First-principles data

* BiMgBa₂Sb in Cmc2₁: r2SCAN and r2SCAN+rVV10 ε_∞ 9.37, lattice contribution to the static dielectric constant 6.20, refractive index 3.06, n_max − n_min 0.106, sub-gap reflectivity R 0.258, electronic polarisability 34.1 Å³ per formula unit
* Sr6Te5Se in C2/m: r2SCAN and r2SCAN+rVV10 ε_∞ 5.28, lattice contribution to the static dielectric constant 5.12, refractive index 2.30, n_max − n_min 0.001, sub-gap reflectivity R 0.155, electronic polarisability 60.5 Å³ per formula unit
* InGaSiF6 in P3m1: HSE06 ε_∞ 2.75, refractive index 1.66, n_max − n_min 0.035, sub-gap reflectivity R 0.062, electronic polarisability 12.2 Å³ per formula unit
* AgCaSb in Pnma: r2SCAN ε_∞ 13.8, lattice contribution to the static dielectric constant 6.44, refractive index 3.72, n_max − n_min 0.196, sub-gap reflectivity R 0.332, electronic polarisability 14.5 Å³ per formula unit
* Au₃FeO₆ in C2/m: HSE06 ε_∞ 6.56, refractive index 2.56, n_max − n_min 0.637, sub-gap reflectivity R 0.192, electronic polarisability 20.1 Å³ per formula unit
* Sn₂SrTe₃ in P3̄m1: r2SCAN and r2SCAN+rVV10 ε_∞ 15.1, lattice contribution to the static dielectric constant 106, refractive index 3.89, n_max − n_min 0.684, sub-gap reflectivity R 0.349, electronic polarisability 40.0 Å³ per formula unit
* fluorapatite (Ca₅P₃O₁₂F): r2SCAN ε_∞ 2.76, lattice contribution to the static dielectric constant 7.04, refractive index 1.66, n_max − n_min 0.002, sub-gap reflectivity R 0.062, electronic polarisability 23.0 Å³ per formula unit [experiment: electronic permittivity 2.67 (apatite, along c), refractive index 1.637 (apatite, single crystal, at 589 nm, mean of ordinary and extraordinary indices), size of the birefringence 0.003 (apatite, at 589 nm)]
* Ca₂SrBaSb₂O in I4mm: r2SCAN and r2SCAN+rVV10 ε_∞ 7.68, lattice contribution to the static dielectric constant 9.54, refractive index 2.77, n_max − n_min 0.180, sub-gap reflectivity R 0.221, electronic polarisability 33.2 Å³ per formula unit
* Mg2Zr5O12 in P-1: HSE06 ε_∞ 4.11, refractive index 2.03, n_max − n_min 0.054, sub-gap reflectivity R 0.115, electronic polarisability 27.0 Å³ per formula unit
* Nb₂SrBa₃O₉ in P6₃/mmc: HSE06 ε_∞ 3.64, refractive index 1.91, n_max − n_min 0.095, sub-gap reflectivity R 0.097, electronic polarisability 27.8 Å³ per formula unit
* HfRb₂F₆ in P3̄m1: r2SCAN ε_∞ 2.13, lattice contribution to the static dielectric constant 5.42, refractive index 1.46, n_max − n_min 0.017, sub-gap reflectivity R 0.035, electronic polarisability 10.1 Å³ per formula unit
* RhCaF₆ in R3̄: HSE06 ε_∞ 2.39, refractive index 1.55, n_max − n_min 0.019, sub-gap reflectivity R 0.046, electronic polarisability 8.83 Å³ per formula unit
* In₈PtO₈ in Fm3̄m: HSE06 ε_∞ 6.31, refractive index 2.51, n_max − n_min 0.000, sub-gap reflectivity R 0.185, electronic polarisability 41.1 Å³ per formula unit
* B₈O in Cm: HSE06 ε_∞ 6.07, refractive index 2.46, n_max − n_min 0.026, sub-gap reflectivity R 0.179, electronic polarisability 9.94 Å³ per formula unit
* PtAgAsO₆ in P3̄1c: HSE06 ε_∞ 39.4, refractive index 6.28, n_max − n_min 3.094, sub-gap reflectivity R 0.526, electronic polarisability 22.5 Å³ per formula unit
* SrTe3O8 in P42/m: r2SCAN ε_∞ 4.71, lattice contribution to the static dielectric constant 17.7, refractive index 2.17, n_max − n_min 0.288, sub-gap reflectivity R 0.136, electronic polarisability 21.1 Å³ per formula unit
* In2ZrF6 in C2/m: r2SCAN and r2SCAN+rVV10 (remark: has imaginary modes) ε_∞ 3.43, lattice contribution to the static dielectric constant 19.4, refractive index 1.85, n_max − n_min 0.280, sub-gap reflectivity R 0.089, electronic polarisability 17.5 Å³ per formula unit
* Ni₄ZnO₅ in C2/m: HSE06 ε_∞ 4.93, refractive index 2.22, n_max − n_min 0.004, sub-gap reflectivity R 0.144, electronic polarisability 12.5 Å³ per formula unit
* La2CoPtO6 in P21/c: HSE06 ε_∞ 5.41, refractive index 2.33, n_max − n_min 0.024, sub-gap reflectivity R 0.159, electronic polarisability 18.0 Å³ per formula unit
* Ba2Cu2TeSeF2 in P4mm: r2SCAN (remark: has imaginary modes) ε_∞ 5.79, refractive index 2.41, n_max − n_min 0.434, sub-gap reflectivity R 0.170, electronic polarisability 25.5 Å³ per formula unit, frequency of the highest polar LO mode 341 cm⁻¹
* Na2S·5H2O in Cmcm: HSE06 ε_∞ 2.53, refractive index 1.59, n_max − n_min 0.105, sub-gap reflectivity R 0.052, electronic polarisability 13.6 Å³ per formula unit
* CuBe2GaS4 in I-42m: HSE06 ε_∞ 5.58, refractive index 2.36, n_max − n_min 0.019, sub-gap reflectivity R 0.164, electronic polarisability 19.0 Å³ per formula unit
* PdCaTeO₆ in P3̄1c: r2SCAN ε_∞ 4.66, lattice contribution to the static dielectric constant 5.15, refractive index 2.16, n_max − n_min 0.504, sub-gap reflectivity R 0.135, electronic polarisability 15.3 Å³ per formula unit
* paraelectric SbSI: HSE06 ε_∞ 8.68, refractive index 2.95, n_max − n_min 0.934, sub-gap reflectivity R 0.243, electronic polarisability 15.5 Å³ per formula unit [experiment: SbSI (phase not stated): electronic permittivity 10 (along c, 295 K), refractive index 3.8 (single crystal, greatest principal value, typical value)]
* CaB₄O₆F₂ in P1̄: HSE06 ε_∞ 2.20, refractive index 1.48, n_max − n_min 0.121, sub-gap reflectivity R 0.038, electronic polarisability 10.4 Å³ per formula unit
* α-MnS in Fm3̄m: r2SCAN and HSE06 ε_∞ 7.02, lattice contribution to the static dielectric constant 15.5, refractive index 2.65, n_max − n_min 0.000, sub-gap reflectivity R 0.204, electronic polarisability 5.50 Å³ per formula unit [experiment: electronic permittivity 6.8 (powder, analysis of reststrahlen reflectance), refractive index 2.7 (alabandite, at 671 nm)]
* V₂Ba₃O₃S₄ in P6₃: r2SCAN and PBEsol+U ε_∞ 5.45, lattice contribution to the static dielectric constant 8.09, refractive index 2.33, n_max − n_min 0.406, sub-gap reflectivity R 0.160, electronic polarisability 38.3 Å³ per formula unit
* half-Heusler PdYSb: r2SCAN ε_∞ 15.7, lattice contribution to the static dielectric constant 2.31, refractive index 3.96, n_max − n_min 0.000, sub-gap reflectivity R 0.356, electronic polarisability 14.1 Å³ per formula unit
* CoC4N6 in Pnnm: r2SCAN and HSE06 ε_∞ 2.87, lattice contribution to the static dielectric constant 1.10, refractive index 1.69, n_max − n_min 0.475, sub-gap reflectivity R 0.066, electronic polarisability 14.4 Å³ per formula unit
* Sn₂CaSrO₆ in Pmc2₁: r2SCAN ε_∞ 3.97, lattice contribution to the static dielectric constant 12.0, refractive index 1.99, n_max − n_min 0.006, sub-gap reflectivity R 0.110, electronic polarisability 15.3 Å³ per formula unit
* Al₁₄Ca₁₂O₃₃ in I4̄: HSE06 ε_∞ 2.58, refractive index 1.61, n_max − n_min 0.005, sub-gap reflectivity R 0.054, electronic polarisability 70.6 Å³ per formula unit [experiment: Al14Ca12O33 (mayenite, I-43d): refractive index 1.643 (at 589 nm)]
* MgAl4S7 in Pmn21: HSE06 ε_∞ 4.03, refractive index 2.01, n_max − n_min 0.064, sub-gap reflectivity R 0.112, electronic polarisability 34.3 Å³ per formula unit